Relaxed structures from a DFT study of Er on Sb's site in Sb2S3 (Pnma)

They can include metastable forms and reference structures, such as a clean host or a free molecule. Learned potentials proposed many of the starting structures, and made any amorphous part.

A periodic cell (ErS72Sb47, charge -2), relaxed in r2SCAN+rVV10:
120
Lattice="0 11.4668 -11.2231 0 -11.4668 -11.2231 -11.522 0 -11.2231" pbc="T T T"
S -11.4 -0.547 -29.774
Sb -11.514 3.185 -29.628
Sb -9.506 -1.256 -28.077
Sb -11.498 -4.571 -27.209
S -7.688 1.435 -26.975
S -11.515 1.455 -26.995
S -11.513 -2.285 -26.264
S -7.738 -2.401 -26.065
Sb -9.595 2.52 -25.683
S -9.53 6.265 -25.51
S -9.716 -5.265 -25.393
S -9.617 0.492 -24.191
S -5.797 0.497 -24.193
Sb -9.598 -3.186 -23.994
Sb -5.752 -3.21 -23.941
S -7.708 3.424 -23.439
S -7.733 -4.272 -22.667
S -11.413 7.172 -22.681
S -7.62 7.241 -22.747
Sb -3.866 1.128 -22.482
Sb -7.73 1.185 -22.423
Sb -9.67 -6.986 -21.786
Sb -9.646 4.545 -21.694
Sb -5.739 4.587 -21.578
S -9.944 10.272 -21.648
S -9.612 -1.425 -21.343
S -5.781 -1.443 -21.305
S -1.867 -1.358 -21.348
S -9.639 -9.24 -20.74
S -1.911 2.225 -20.691
S -9.604 2.303 -20.654
S -5.78 2.302 -20.649
Sb -7.257 8.69 -20.315
Sb -11.454 8.966 -20.246
Sb -7.71 -2.543 -20.055
Sb -3.862 -2.481 -19.997
S -7.7 -6.303 -19.927
S -3.859 -6.263 -19.912
S -7.682 5.248 -19.911
S -3.84 5.216 -19.921
S -7.745 -0.49 -18.576
S -3.789 -0.444 -18.556
S -7.522 10.756 -18.543
Sb -7.679 -8.302 -18.396
Sb -7.712 3.209 -18.408
Sb -3.856 3.219 -18.401
S -5.726 -3.361 -17.907
S -9.634 -3.458 -17.797
S -1.881 -3.426 -17.8
S -9.526 7.904 -17.698
S -5.759 7.879 -17.45
S -1.895 4.301 -17.151
S -9.592 -7.181 -17.149
S -5.771 -7.204 -17.126
S -1.95 -7.177 -17.127
S -9.646 4.305 -17.146
S -5.773 4.295 -17.119
Sb -9.673 -1.177 -16.867
Sb -1.828 -1.176 -16.806
Sb -5.754 -1.143 -16.841
Sb -5.746 10.275 -16.779
Sb -7.748 -4.551 -16.063
Sb -3.76 -4.544 -16.023
Sb -7.685 6.831 -15.904
Sb -3.89 6.808 -15.891
S -3.851 -10.026 -15.753
S -7.704 1.495 -15.794
S -3.828 1.489 -15.771
S -7.661 -2.27 -15.113
S -3.851 -2.246 -15.102
S -3.783 9.044 -14.834
Sb -5.77 -8.94 -14.484
Sb -9.638 2.542 -14.509
Sb -5.77 2.596 -14.54
Sb -1.9 2.573 -14.513
Sb -1.932 -8.991 -14.435
S -5.754 -5.208 -14.331
S -1.982 -5.168 -14.25
S -1.811 6.179 -14.18
S -5.772 6.16 -14.107
S -5.77 0.561 -13.051
S -9.641 0.541 -13.001
S -1.916 0.549 -13.002
S -1.95 -11.02 -12.94
Sb -5.766 -3.153 -12.917
Sb -9.626 -3.139 -12.769
Sb -1.919 8.265 -12.811
Sb -1.925 -3.077 -12.638
S -7.703 3.449 -12.257
S -3.848 -8.076 -12.229
S -0.013 -8.077 -12.169
S -0.006 3.445 -12.203
S -3.848 3.469 -12.249
S -3.922 -4.251 -11.503
S -0.095 -4.297 -11.446
S -3.781 7.216 -11.439
Sb -7.752 1.157 -11.327
Sb -0.082 1.123 -11.221
Sb -3.906 1.215 -11.248
Er -0.05 -10.569 -11.005
Sb -1.814 -7.01 -10.575
Sb -1.946 4.561 -10.483
S -5.752 -1.25 -10.368
Sb -5.802 4.586 -10.407
S -1.771 -1.372 -10.324
S -5.765 2.297 -9.495
S -1.95 2.291 -9.492
Sb -4.284 -2.789 -9.088
Sb -0.073 -2.56 -9.049
S 0.001 -6.301 -8.75
S -0.029 5.209 -8.713
S -0.116 -0.568 -7.357
S -3.977 -0.709 -7.333
Sb -3.857 3.174 -7.167
Sb -0.033 3.202 -7.178
S -2.001 -3.576 -6.487
Sb -1.985 -1.259 -5.663
Sb -0.074 -4.58 -4.822
S -0.022 1.419 -4.54
S -0.012 -2.318 -3.828

A periodic cell (ErS72Sb47, charge -1, atomic moments summing to 0.5 μB), relaxed in r2SCAN+rVV10:
120
Lattice="0 11.4668 -11.2231 0 -11.4668 -11.2231 -11.522 0 -11.2231" pbc="T T T"
S -11.488 -0.525 -29.843
Sb -9.539 -1.196 -28.123
Sb -11.485 -4.555 -27.332
S -7.699 1.427 -27.017
S -11.505 -2.292 -26.331
S -7.683 -2.31 -26.295
Sb -9.602 2.529 -25.74
S -9.616 -5.212 -25.54
S -9.565 6.25 -25.542
S -9.621 0.513 -24.217
S -5.796 0.507 -24.244
Sb -9.598 -3.197 -24.021
Sb -5.758 -3.215 -24.02
S -7.698 3.444 -23.473
S -11.483 7.157 -22.765
S -7.695 -4.295 -22.746
S -7.675 7.246 -22.745
Sb -3.862 1.133 -22.526
Sb -7.697 1.199 -22.468
Sb -9.681 -6.993 -21.822
Sb -9.602 4.566 -21.707
S -10.038 10.254 -21.716
Sb -5.731 4.584 -21.633
S -9.615 -1.438 -21.373
S -5.788 -1.435 -21.372
S -1.942 -1.368 -21.424
S -9.645 -9.24 -20.76
S -1.914 2.229 -20.741
S -9.604 2.305 -20.705
S -5.774 2.301 -20.702
Sb -7.501 8.862 -20.207
Sb -11.518 -2.551 -20.123
Sb -7.696 -2.544 -20.101
Sb -3.878 -2.477 -20.081
S -7.708 -6.287 -19.965
S -3.83 5.207 -19.961
S -3.858 -6.245 -19.937
S -7.677 5.236 -19.939
S -7.696 -0.509 -18.596
S -3.82 -0.466 -18.592
S -7.599 10.879 -18.613
Sb -7.683 -8.282 -18.444
Sb -7.685 3.199 -18.431
Sb -3.846 3.212 -18.446
Sb -0.002 3.197 -18.433
S -5.733 -3.397 -17.89
S -9.603 -3.438 -17.834
S -1.913 -3.433 -17.832
S -9.568 7.984 -17.83
S -5.715 7.973 -17.747
S -9.608 -7.178 -17.176
S -5.778 -7.199 -17.154
S -1.931 -7.172 -17.153
S -9.61 4.305 -17.172
S -5.759 4.286 -17.151
S -1.91 4.302 -17.178
Sb -5.75 -1.157 -16.852
Sb -9.601 -1.174 -16.847
Sb -1.867 -1.169 -16.843
Sb -5.741 10.272 -16.827
Sb -7.692 -4.573 -16.051
Sb -3.801 -4.548 -16.097
Sb -7.685 6.894 -16.073
Sb -3.883 6.877 -16.058
S -3.85 -10.02 -15.795
S -11.521 1.428 -15.782
S 0.001 1.441 -15.797
S -7.684 1.472 -15.808
S -3.831 1.451 -15.793
S -11.515 -2.318 -15.073
S -7.659 -2.289 -15.109
S -3.836 -2.283 -15.103
S -3.803 9.121 -15.011
Sb -1.918 -8.988 -14.475
Sb -5.777 -8.934 -14.543
Sb -9.611 2.537 -14.513
Sb -5.755 2.547 -14.541
Sb -1.917 2.535 -14.518
S -5.76 -5.212 -14.325
S -1.927 -5.207 -14.342
S -5.772 6.22 -14.289
S -1.88 6.207 -14.294
S -1.948 -11.012 -12.983
S -9.618 0.535 -13.014
S -5.76 0.52 -13.026
S -1.916 0.52 -12.999
Sb -5.751 -3.182 -12.829
Sb -1.919 -3.193 -12.824
Sb -9.633 -3.145 -12.801
Sb -1.927 8.25 -12.845
S -3.851 -8.065 -12.272
S -7.686 3.407 -12.258
S -3.84 3.446 -12.253
S -0.011 -8.055 -12.226
S -0.005 3.446 -12.231
S -3.835 -4.283 -11.546
S -0.013 -4.278 -11.529
S -3.832 7.189 -11.524
Sb -7.743 1.126 -11.314
Sb -3.877 1.197 -11.253
Sb -0.015 1.176 -11.249
Er -0.052 -10.529 -11.057
Sb -1.841 -7.005 -10.613
Sb -1.942 4.568 -10.478
Sb -5.806 4.565 -10.428
S -5.677 -1.408 -10.195
S -1.9 -1.43 -10.162
S -5.765 2.288 -9.485
S -1.936 2.306 -9.488
Sb -3.814 -2.549 -8.96
Sb -0.017 8.981 -9.043
S -0.005 -6.299 -8.792
S -0.008 5.225 -8.731
S -3.838 -0.558 -7.36
S -0.018 -0.534 -7.362
Sb -3.848 3.188 -7.202
Sb -0.013 3.214 -7.206
S -1.929 -3.471 -6.577
Sb -1.919 -1.197 -5.614
Sb -0.016 -4.589 -4.837

A periodic cell (ErS36Sb23, charge -2), relaxed in r2SCAN+rVV10:
60
Lattice="0 0 -11.2231 0 -11.4668 0 -11.522 0 0" pbc="T T T"
Er -0.163 -10.448 -11.136
S -10.124 -1.049 -10.746
Sb -1.975 -6.967 -10.626
Sb -9.763 -6.942 -10.646
Sb -5.836 -6.904 -10.482
S -2.044 -1.284 -10.341
S -5.84 -1.47 -10.104
S -9.73 -9.204 -9.596
S -1.997 -9.212 -9.549
S -5.848 -9.146 -9.483
Sb -10.918 -2.623 -9.076
Sb -3.824 -2.455 -9.064
S -0.067 -6.255 -8.832
S -7.794 -6.241 -8.806
S -3.895 -6.245 -8.782
Sb -7.852 -2.881 -8.637
S -7.689 -0.673 -7.401
S -11.293 -0.63 -7.369
Sb -7.721 -8.221 -7.252
S -3.739 -0.519 -7.349
Sb -3.897 -8.234 -7.246
Sb -0.039 -8.215 -7.225
S -5.622 -3.514 -6.481
S -1.815 -3.535 -6.507
S -9.424 -3.521 -6.366
S -9.649 -7.094 -6.001
S -5.803 -7.122 -5.983
S -1.947 -7.113 -5.983
Sb -1.759 -1.237 -5.672
Sb -9.469 -1.158 -5.586
Sb -5.594 -1.225 -5.622
Sb -11.516 -4.59 -4.709
Sb -7.545 -4.584 -4.678
Sb -3.732 -4.534 -4.747
S -3.908 -9.954 -4.623
S -7.763 -9.936 -4.649
S -0.074 -9.945 -4.599
S -11.448 -2.291 -3.798
S -3.74 -2.231 -3.809
S -7.519 -2.31 -3.706
Sb -5.83 -8.913 -3.337
Sb -1.998 -8.896 -3.281
Sb -9.675 -8.83 -3.342
S -9.511 -5.223 -3.002
S -1.846 -5.149 -2.96
S -5.614 -5.169 -2.914
S -5.856 -10.967 -1.872
S -9.691 -10.842 -1.874
S -2.036 -10.949 -1.83
Sb -9.524 -3.1 -1.627
Sb -5.692 -3.077 -1.453
Sb -1.833 -3.029 -1.413
S -3.928 -8.05 -1.077
S -7.74 -8.023 -1.08
S -0.091 -7.991 -1.079
S -11.363 -4.238 -0.258
S -7.644 -4.154 -0.237
S -3.709 -4.225 -0.21
Sb -3.946 -10.376 -0.109
Sb -7.86 -10.309 -0.115

A periodic cell (ErS36Sb23, charge -2), relaxed in r2SCAN+rVV10 with forces of up to 0.11 eV/Å left:
60
Lattice="0 0 -11.2231 0 -11.4668 0 -11.522 0 0" pbc="T T T"
Sb -3.747 -10.254 -11.192
Er -11.519 -10.556 -10.93
Sb -9.644 -7.023 -10.567
Sb -1.82 -6.811 -10.535
Sb -5.726 -6.892 -10.347
S -9.749 -1.348 -10.262
S -1.767 -1.311 -10.316
S -5.838 -1.453 -10.171
S -1.877 -9.195 -9.469
S -9.602 -9.24 -9.444
S -5.74 -9.172 -9.417
Sb -0.042 -2.622 -9.049
Sb -3.873 -2.522 -8.883
Sb -7.703 -2.484 -8.784
S -11.498 -6.263 -8.72
S -7.667 -6.274 -8.678
S -3.809 -6.26 -8.665
S -0.06 -0.526 -7.489
S -7.774 -0.367 -7.49
S -3.758 -0.417 -7.519
Sb -11.505 -8.252 -7.164
Sb -7.65 -8.262 -7.156
Sb -3.793 -8.286 -7.179
S -5.737 -3.248 -6.98
S -9.671 -3.381 -6.697
S -1.937 -3.426 -6.59
S -9.583 -7.163 -5.895
S -5.711 -7.214 -5.875
S -1.882 -7.166 -5.898
Sb -5.785 -1.042 -5.764
Sb -9.683 -1.089 -5.722
Sb -1.955 -1.116 -5.678
Sb -7.678 -4.525 -4.88
Sb -0.008 -4.417 -4.866
Sb -3.862 -4.479 -4.712
S -7.692 -10.03 -4.523
S -3.823 -10.016 -4.508
S -0.007 -10.031 -4.509
S -7.608 -2.141 -4.227
S -3.954 -2.139 -3.994
S -11.517 -2.16 -3.927
Sb -5.768 -8.931 -3.282
Sb -9.629 -8.971 -3.179
Sb -1.906 -8.95 -3.182
S -5.879 -5.051 -3.071
S -1.988 -5.137 -3.126
S -9.434 -5.013 -3.145
S -5.744 -10.956 -1.754
S -9.606 -10.989 -1.693
S -1.886 -10.959 -1.69
Sb -9.179 -2.976 -1.495
Sb -6.182 -3.003 -1.398
Sb -1.961 -3.206 -1.327
S -7.672 -8.064 -0.99
S -3.818 -8.026 -1.011
S -11.492 -8.09 -0.932
S -0.138 -4.384 -0.202
S -7.726 -4.431 -0.056
S -3.733 -4.341 -0.109
Sb -7.64 -10.347 -0.046

A periodic cell (ErS36Sb23, charge +2), relaxed in HSE06:
60
Lattice="0 0 -11.2231 0 -11.4668 0 -11.522 0 0" pbc="T T T"
Sb -3.807 -10.188 -11.019
Er -11.427 -10.82 -10.589
Sb -5.775 -6.95 -10.55
Sb -1.959 -6.974 -10.43
S -9.697 -1.501 -10.258
S -1.78 -1.439 -10.283
Sb -9.62 -6.996 -10.238
S -5.771 -1.479 -10.186
S -1.933 -9.21 -9.356
S -5.724 -9.134 -9.412
S -9.611 -9.26 -9.323
Sb -0.009 -2.612 -8.918
Sb -7.635 -2.5 -8.849
Sb -3.879 -2.477 -8.838
S -7.791 -6.312 -8.721
S -3.774 -6.267 -8.733
S -0.005 -6.296 -8.614
S -11.508 -0.538 -7.528
S -3.802 -0.44 -7.457
S -7.724 -0.465 -7.443
Sb -3.958 -8.289 -7.293
Sb -11.424 -8.299 -7.143
Sb -7.701 -8.288 -7.062
S -5.734 -3.286 -6.853
S -9.597 -3.386 -6.671
S -1.906 -3.384 -6.693
S -5.784 -7.123 -5.991
S -1.927 -7.226 -5.928
S -9.587 -7.2 -5.842
Sb -9.577 -1.148 -5.691
Sb -5.768 -1.106 -5.711
Sb -1.93 -1.149 -5.697
Sb -11.486 -4.471 -4.967
Sb -7.68 -4.52 -4.866
Sb -3.809 -4.505 -4.866
S -3.89 -10.058 -4.571
S -7.749 -9.97 -4.482
S -0.082 -10.029 -4.517
S -11.518 -2.256 -3.957
S -7.64 -2.223 -4.015
S -3.862 -2.212 -4.018
Sb -2.012 -8.641 -3.787
Sb -5.811 -8.968 -3.252
S -9.549 -5.151 -3.226
S -5.739 -5.127 -3.178
S -1.94 -5.143 -3.226
Sb -9.732 -9.043 -3.086
S -5.715 -10.938 -1.732
S -9.588 -11.048 -1.62
Sb -9.576 -3.199 -1.627
Sb -5.733 -3.196 -1.556
Sb -1.886 -3.208 -1.61
S -1.562 -10.35 -1.425
S -0.414 -8.659 -1.064
S -7.66 -8.088 -0.938
S -3.865 -7.977 -0.863
S -11.493 -4.355 -0.465
S -7.663 -4.301 -0.379
S -3.792 -4.295 -0.364
Sb -7.635 -10.401 -0.114

A periodic cell (ErS36Sb23), relaxed in HSE06:
60
Lattice="0 0 -11.2231 0 -11.4668 0 -11.522 0 0" pbc="T T T"
Er -0.006 -10.579 -10.958
Sb -9.677 -7.036 -10.593
Sb -1.844 -7.038 -10.575
Sb -5.753 -6.911 -10.366
S -9.75 -1.358 -10.218
S -1.81 -1.371 -10.217
S -5.782 -1.46 -10.124
S -9.61 -9.23 -9.48
S -5.763 -9.169 -9.46
S -1.908 -9.231 -9.473
Sb -0.015 -2.515 -8.917
S -11.517 -6.297 -8.8
Sb -7.676 -2.454 -8.816
Sb -3.884 -2.46 -8.806
S -7.675 -6.253 -8.749
S -3.836 -6.271 -8.739
S -3.803 -0.453 -7.379
S -0.011 -0.541 -7.372
S -7.746 -0.45 -7.38
Sb -11.504 -8.198 -7.182
Sb -7.661 -8.194 -7.205
Sb -3.835 -8.213 -7.187
S -5.772 -3.292 -6.826
S -9.603 -3.392 -6.601
S -1.922 -3.391 -6.609
S -5.742 -7.183 -5.895
S -9.592 -7.136 -5.93
S -1.897 -7.142 -5.933
Sb -5.78 -1.118 -5.663
Sb -9.63 -1.14 -5.614
Sb -1.927 -1.145 -5.611
Sb -11.515 -4.505 -4.939
Sb -7.704 -4.536 -4.839
Sb -3.805 -4.544 -4.833
S -0.015 -10.063 -4.527
S -7.699 -10.029 -4.534
S -3.844 -10.029 -4.535
S -3.893 -2.26 -3.956
S -7.639 -2.259 -3.948
S -0.005 -2.281 -3.911
Sb -5.777 -8.981 -3.281
Sb -9.626 -9.041 -3.204
Sb -1.925 -9.042 -3.21
S -9.565 -5.147 -3.173
S -1.945 -5.148 -3.172
S -5.753 -5.154 -3.129
S -5.763 -10.965 -1.753
S -9.606 -11.016 -1.699
S -1.928 -11.014 -1.699
Sb -9.577 -3.171 -1.6
Sb -5.745 -3.192 -1.571
Sb -1.916 -3.171 -1.595
S -7.699 -8.095 -1.019
S -3.828 -8.093 -1.012
S -11.519 -8.112 -0.937
S -11.505 -4.284 -0.408
S -7.68 -4.253 -0.342
S -3.806 -4.255 -0.342
Sb -7.695 -10.32 -0.033
Sb -3.846 -10.322 -0.038

A periodic cell (ErS36Sb23, charge -1, net moment 1 μB), relaxed in HSE06:
60
Lattice="0 0 -11.2231 0 -11.4668 0 -11.522 0 0" pbc="T T T"
Er -0.06 -10.518 -11.017
Sb -9.692 -6.999 -10.592
Sb -1.847 -7.016 -10.587
Sb -5.76 -6.892 -10.361
S -10.067 -1.208 -10.436
S -5.72 -1.401 -10.162
S -1.951 -1.391 -10.152
S -9.634 -9.217 -9.512
S -5.78 -9.159 -9.472
S -1.93 -9.211 -9.484
Sb -0.022 -2.491 -9.006
Sb -7.511 -2.598 -8.912
Sb -3.877 -2.47 -8.888
S -0.003 -6.306 -8.792
S -7.687 -6.26 -8.739
S -3.849 -6.274 -8.725
S -11.507 -0.573 -7.344
S -7.588 -0.621 -7.335
S -3.842 -0.54 -7.311
Sb -11.515 -8.23 -7.194
Sb -7.668 -8.214 -7.212
Sb -3.843 -8.23 -7.193
S -9.548 -3.472 -6.578
S -1.916 -3.454 -6.556
S -5.673 -3.461 -6.485
S -9.601 -7.157 -5.948
S -5.752 -7.182 -5.907
S -1.897 -7.165 -5.944
Sb -9.543 -1.219 -5.649
Sb -5.733 -1.191 -5.573
Sb -1.859 -1.215 -5.594
Sb -11.481 -4.559 -4.841
Sb -7.676 -4.553 -4.805
Sb -3.823 -4.548 -4.833
S -7.702 -10.003 -4.548
S -3.854 -10.007 -4.541
S -0.018 -10.047 -4.528
S -11.488 -2.297 -3.894
S -7.665 -2.306 -3.844
S -3.775 -2.338 -3.778
Sb -5.782 -8.954 -3.29
Sb -9.621 -8.978 -3.248
Sb -1.932 -9.026 -3.223
S -9.584 -5.17 -3.088
S -5.746 -5.195 -3.07
S -1.845 -5.21 -3.086
S -5.786 -10.945 -1.77
S -1.969 -11.008 -1.721
S -9.624 -10.945 -1.746
Sb -5.722 -3.197 -1.598
Sb -1.888 -3.224 -1.617
Sb -9.606 -3.166 -1.545
S -7.705 -8.071 -1.023
S -3.845 -8.068 -1.019
S -0.011 -8.04 -0.966
S -11.473 -4.291 -0.279
S -7.672 -4.213 -0.299
S -3.797 -4.248 -0.317
Sb -7.757 -10.303 -0.051
Sb -3.898 -10.303 -0.059

A periodic cell (ErS36Sb23, charge -2), relaxed in HSE06:
60
Lattice="0 0 -11.2231 0 -11.4668 0 -11.522 0 0" pbc="T T T"
Er -0.009 -10.627 -11.006
Sb -9.702 -6.995 -10.633
Sb -1.819 -6.994 -10.613
Sb -5.748 -6.865 -10.376
S -5.762 -1.22 -10.368
S -9.81 -1.178 -10.317
S -1.741 -1.184 -10.265
S -9.611 -9.196 -9.53
S -1.909 -9.197 -9.521
S -5.765 -9.135 -9.495
Sb -7.242 -2.715 -9.08
Sb -11.517 -2.409 -9.114
Sb -4.307 -2.702 -9.02
S -11.514 -6.302 -8.808
S -7.672 -6.241 -8.756
S -3.834 -6.267 -8.742
S -7.554 -0.72 -7.31
S -4.001 -0.719 -7.302
S -11.502 -0.564 -7.298
Sb -11.502 -8.229 -7.218
Sb -7.659 -8.202 -7.232
Sb -3.834 -8.232 -7.216
S -9.565 -3.545 -6.483
S -1.931 -3.538 -6.517
S -5.768 -3.55 -6.246
S -1.888 -7.159 -5.977
S -9.598 -7.146 -5.972
S -5.737 -7.171 -5.937
Sb -9.578 -1.253 -5.677
Sb -1.953 -1.276 -5.652
Sb -5.78 -1.191 -5.548
Sb -0.003 -4.549 -4.784
Sb -7.706 -4.599 -4.72
Sb -3.825 -4.598 -4.722
S -7.703 -9.959 -4.571
S -3.847 -9.97 -4.573
S -0.018 -10.019 -4.548
S -0.006 -2.292 -3.843
S -7.742 -2.384 -3.692
S -3.762 -2.362 -3.731
Sb -9.63 -8.963 -3.261
Sb -1.927 -8.97 -3.267
Sb -5.779 -8.912 -3.317
S -5.735 -5.254 -2.987
S -9.657 -5.199 -2.961
S -1.864 -5.201 -2.967
S -9.6 -10.944 -1.777
S -5.763 -10.897 -1.813
S -1.94 -10.948 -1.774
Sb -5.737 -3.172 -1.651
Sb -9.616 -3.145 -1.563
Sb -1.89 -3.165 -1.529
S -7.696 -8.029 -1.059
S 0 -8.075 -0.955
S -3.828 -8.03 -1.048
S -7.631 -4.195 -0.287
S -3.847 -4.215 -0.267
S -11.515 -4.239 -0.206
Sb -7.721 -10.27 -0.09
Sb -3.82 -10.273 -0.093

A periodic cell (ErS36Sb23, charge +2), relaxed in DD-RSH-CAM:
60
Lattice="0 0 -11.2231 0 -11.4668 0 -11.522 0 0" pbc="T T T"
Sb -3.808 -10.19 -11.02
Er -11.425 -10.821 -10.583
Sb -5.775 -6.945 -10.548
Sb -1.959 -6.97 -10.434
S -9.695 -1.51 -10.262
S -1.782 -1.448 -10.288
Sb -9.616 -6.992 -10.24
S -5.773 -1.48 -10.188
S -1.936 -9.207 -9.354
S -5.727 -9.135 -9.411
S -9.603 -9.256 -9.317
Sb -0.01 -2.623 -8.918
Sb -7.636 -2.508 -8.848
Sb -3.879 -2.482 -8.838
S -7.788 -6.304 -8.719
S -3.775 -6.262 -8.733
S -0.004 -6.292 -8.614
S -11.509 -0.54 -7.533
S -3.804 -0.44 -7.458
S -7.724 -0.466 -7.445
Sb -3.957 -8.289 -7.294
Sb -11.424 -8.298 -7.143
Sb -7.699 -8.288 -7.057
S -5.733 -3.289 -6.852
S -9.597 -3.388 -6.672
S -1.907 -3.387 -6.695
S -5.782 -7.117 -5.986
S -1.928 -7.22 -5.93
S -9.587 -7.198 -5.837
Sb -9.578 -1.146 -5.69
Sb -5.768 -1.103 -5.709
Sb -1.931 -1.147 -5.697
Sb -11.486 -4.474 -4.967
Sb -7.679 -4.52 -4.869
Sb -3.809 -4.505 -4.868
S -3.892 -10.061 -4.576
S -7.751 -9.972 -4.485
S -0.085 -10.031 -4.521
S -11.518 -2.254 -3.958
S -7.642 -2.22 -4.014
S -3.862 -2.209 -4.017
Sb -2.015 -8.639 -3.787
Sb -5.81 -8.967 -3.254
S -9.55 -5.154 -3.225
S -5.739 -5.128 -3.176
S -1.939 -5.146 -3.225
Sb -9.734 -9.043 -3.085
S -5.714 -10.941 -1.733
S -9.587 -11.053 -1.619
Sb -9.576 -3.197 -1.626
Sb -5.732 -3.193 -1.554
Sb -1.884 -3.207 -1.609
S -1.561 -10.344 -1.428
S -0.416 -8.657 -1.068
S -7.662 -8.086 -0.94
S -3.866 -7.975 -0.864
S -11.491 -4.359 -0.463
S -7.662 -4.303 -0.377
S -3.79 -4.297 -0.361
Sb -7.634 -10.4 -0.109

A periodic cell (ErS36Sb23), relaxed in DD-RSH-CAM:
60
Lattice="0 0 -11.2231 0 -11.4668 0 -11.522 0 0" pbc="T T T"
Er -0.007 -10.584 -10.955
Sb -9.674 -7.031 -10.592
Sb -1.847 -7.033 -10.574
Sb -5.752 -6.91 -10.371
S -9.749 -1.362 -10.222
S -1.812 -1.376 -10.222
S -5.783 -1.459 -10.126
S -9.605 -9.228 -9.477
S -5.763 -9.17 -9.459
S -1.913 -9.228 -9.47
Sb -0.016 -2.522 -8.917
S -11.517 -6.292 -8.799
Sb -7.677 -2.46 -8.815
Sb -3.884 -2.465 -8.805
S -3.836 -6.267 -8.739
S -7.676 -6.25 -8.749
S -3.805 -0.452 -7.381
S -0.011 -0.54 -7.377
S -7.746 -0.449 -7.381
Sb -11.503 -8.199 -7.182
Sb -7.661 -8.195 -7.204
Sb -3.834 -8.215 -7.185
S -5.773 -3.296 -6.825
S -9.603 -3.394 -6.603
S -1.922 -3.393 -6.611
S -5.741 -7.18 -5.892
S -9.592 -7.135 -5.926
S -1.897 -7.14 -5.929
Sb -5.78 -1.116 -5.662
Sb -9.63 -1.139 -5.613
Sb -1.927 -1.144 -5.611
Sb -11.514 -4.507 -4.938
Sb -7.704 -4.535 -4.841
Sb -3.805 -4.544 -4.836
S -0.015 -10.064 -4.532
S -7.7 -10.029 -4.538
S -3.844 -10.03 -4.539
S -3.892 -2.257 -3.955
S -7.641 -2.256 -3.947
S -0.005 -2.278 -3.911
Sb -5.777 -8.978 -3.282
Sb -9.627 -9.04 -3.203
Sb -1.924 -9.04 -3.209
S -1.944 -5.151 -3.171
S -9.565 -5.149 -3.172
S -5.753 -5.154 -3.129
S -5.763 -10.967 -1.755
S -9.603 -11.02 -1.702
S -1.931 -11.018 -1.702
Sb -9.576 -3.169 -1.599
Sb -5.744 -3.189 -1.569
Sb -1.914 -3.169 -1.594
S -7.698 -8.092 -1.02
S -3.829 -8.09 -1.013
S -11.519 -8.11 -0.939
S -11.504 -4.286 -0.404
S -7.679 -4.256 -0.339
S -3.805 -4.257 -0.339
Sb -7.694 -10.32 -0.031
Sb -3.847 -10.323 -0.037

A periodic cell (ErS36Sb23, charge -1, net moment 1 μB), relaxed in DD-RSH-CAM:
60
Lattice="0 0 -11.2231 0 -11.4668 0 -11.522 0 0" pbc="T T T"
Er -0.06 -10.525 -11.013
Sb -9.69 -6.995 -10.59
Sb -1.85 -7.011 -10.584
Sb -5.759 -6.89 -10.366
S -10.046 -1.221 -10.431
S -5.727 -1.396 -10.166
S -1.944 -1.393 -10.157
S -9.631 -9.216 -9.507
S -5.78 -9.158 -9.471
S -1.935 -9.209 -9.48
Sb -0.017 -2.503 -9.007
Sb -7.509 -2.607 -8.907
Sb -3.882 -2.474 -8.893
S -0.003 -6.302 -8.79
S -7.689 -6.256 -8.74
S -3.848 -6.271 -8.724
S -11.504 -0.574 -7.349
S -7.59 -0.619 -7.339
S -3.844 -0.538 -7.315
Sb -11.514 -8.231 -7.193
Sb -7.668 -8.215 -7.21
Sb -3.842 -8.232 -7.191
S -9.547 -3.475 -6.576
S -1.917 -3.458 -6.559
S -5.678 -3.463 -6.49
S -9.601 -7.156 -5.943
S -5.751 -7.178 -5.904
S -1.896 -7.163 -5.94
Sb -9.544 -1.217 -5.648
Sb -5.733 -1.189 -5.571
Sb -1.861 -1.215 -5.597
Sb -11.481 -4.561 -4.844
Sb -7.675 -4.555 -4.805
Sb -3.823 -4.55 -4.833
S -7.704 -10.004 -4.552
S -3.855 -10.008 -4.546
S -0.019 -10.05 -4.533
S -11.489 -2.294 -3.896
S -7.665 -2.304 -3.842
S -3.776 -2.335 -3.778
Sb -5.783 -8.951 -3.293
Sb -9.624 -8.978 -3.247
Sb -1.932 -9.024 -3.224
S -9.584 -5.172 -3.087
S -5.745 -5.196 -3.067
S -1.846 -5.21 -3.086
S -5.786 -10.946 -1.772
S -9.622 -10.95 -1.746
S -1.972 -11.011 -1.724
Sb -5.721 -3.191 -1.596
Sb -1.887 -3.219 -1.618
Sb -9.607 -3.162 -1.544
S -7.705 -8.067 -1.025
S -3.847 -8.064 -1.02
S -0.012 -8.042 -0.966
S -11.472 -4.293 -0.274
S -7.672 -4.21 -0.294
S -3.796 -4.247 -0.313
Sb -3.899 -10.304 -0.057
Sb -7.755 -10.302 -0.048
